Task: estimate the HSE result for zircon-type LuPO4 [I41/amd].
Answer: formation enthalpy -3.14 eV/atom
Measurements on LuPO4 (I41/amd) find a formation enthalpy of -1956 kJ/mol (powder, 298.15 K, oxide-melt solution calorimetry).